DFT-LDA predicts that ZnAlSbTe (R3m, No. 160) has a hole effective mass (harmonic mean over directions) of 0.169 m_0.

PET-OMAD-S (machine-learned potential) gives Sc₄Hf₄BiAs₃ (I4mm, No. 107) an enthalpy of formation of -0.79 eV/atom.

r2SCAN meta-GGA gives a neutral Ge vacancy in La8Ge3Se5 (R-3m) (32-atom cell, from the pure elements) a formation energy of 2.89 eV.

r2SCAN meta-GGA gives Na₄NpO₅ (I4/m, No. 87) an atomic volume of 12.9 Å3/atom. In experiments on it, the volume is 13.10 Å³/atom (298 K, diffraction).

DFT (PBEsol) predicts that a Mn substitutional on Co (next to 4 Co and 4 Ir) in IrCo₂Ga (F4̄3m, No. 216) (on 1 of 16 sublattice sites) has a substitution energy E_sub of -0.74 eV.

r²SCAN+D3(BJ) predicts that a 2D slab of As (P3̄m1, No. 164) (4L) has an EA of 4.31 eV.

HSE06 hybrid DFT predicts that a (110)-oriented MnCu₃Al₄ surface (P4/mmm, No. 123) (film 4.1 angstroms in thickness) (remark: doubtful: it includes the strain energy of another functional's geometry) has a specific surface energy of 1.02 J/m².

DFT (PBEsol) predicts that ordered Zr₂.₅Ti₀.₅Zn₂ (P4/mmm, No. 123) has a calculated band gap E_g of 0.00 eV.